Calculated properties

PBEsol predicts that InYN2 (Cm) (under biaxial strain of +3.6% in the (010) plane, other dimensions fixed) has a CBM effective mass of 0.13 m_0.

PBEsol predicts that KSc2AgS4 (P2/m) has a CBM effective mass of 0.68 m_0.

r2SCAN gives GaScN2 (Cm) a CBM effective mass of 0.36 m_0.

PBE predicts that HfSn2GeN4 (Cm) (uniaxially strained by +2.25% along [100], zero transverse strain) has a CBM effective mass of 0.53 m_0.

RPBE+D3 gives Ga4In4S3Se5 (P3m1) (shear strain of +2.25% between the [1-100] and [0001] directions) a CBM effective mass of 0.14 m_0.

r2SCAN predicts that Ta4Ag2O11 (R-3c) has a CBM effective mass of 0.51 m_0.

r2SCAN predicts that β-bismuth monoiodide (biaxial ε∥ = +3.6%, (100) plane) has a CBM effective mass of 0.18 m_0. Measurements on BiI (C2/m) find an electron mass of 0.15 m_e (2.6e+18 carriers per cm³, in the basal plane, Shubnikov-de Haas cyclotron mass).

WC gives MgZn3O4 (Amm2) a CBM effective mass of 0.21 m_0.

PBE gives ZrHf3O8 (P-4m2) (biaxial ε∥ = +3%, (110) plane) a CBM effective mass of 1.05 m_0.

LDA gives Ge5Si9 (R3m) (+1.5% uniaxial strain along [0001], other dimensions held) a CBM effective mass of 0.26 m_0.

LDA gives Cd6Se5Te (Cm) (under biaxial strain of +1.6% in the (100) plane, other dimensions fixed) (remark: doubtful: the gap is so narrow that the bands may be inverted) a CBM effective mass of 0.04 m_0.

r2SCAN gives LuScSi2O7 (C2) (+5.4% shear strain between [010] and [001]) a CBM effective mass of 2.33 m_0.

GLLB-SC gives ZrSiC2 (P63mc) a CBM effective mass of 0.57 m_0.

LDA (VWN) gives TaLi2SbO6 (P4/m) a CBM effective mass of 0.35 m_0.

PBE predicts that SnWO5 (Pmn21) (-3% uniaxial strain along [100]) has a CBM effective mass of 0.90 m_0.

PBE predicts that NbTaO5 (P21/m) (shear strain of +2.25% between the [010] and [100] directions) has a CBM effective mass of 0.65 m_0.

PBEsol gives GeSiO4 (P-421m) (biaxial ε∥ = +2%, (001) plane) a CBM effective mass of 0.33 m_0.

LDA predicts that GeF2 (Pnma) (+1.5% biaxial strain in the (001) plane, other dimensions held) has a CBM effective mass of 1.04 m_0.

PBEsol predicts that AlGe2TaO6 (Fm-3m) has a CBM effective mass of 0.27 m_0.

PBE gives Ti2SnPb3O9 (P4/mmm) a CBM effective mass of 0.72 m_0.

PBE predicts that TiSnPbSrO6 (I-4) (under biaxial strain of +1.5% in the (100) plane, other dimensions fixed) (remark: doubtful) has a CBM effective mass of 0.57 m_0.

LDA gives AlGa2InP4 (Pm) (uniaxially strained by -2% along [001]) (remark: doubtful) a CBM effective mass of 0.17 m_0.

PBEsol+D3(BJ) predicts that AlGa5P6 (C222) (biaxial ε∥ = +2.4%, (001) plane) has a CBM effective mass of 0.31 m_0.

PBE gives TaSbO5 (P2/m) a CBM effective mass of 0.29 m_0.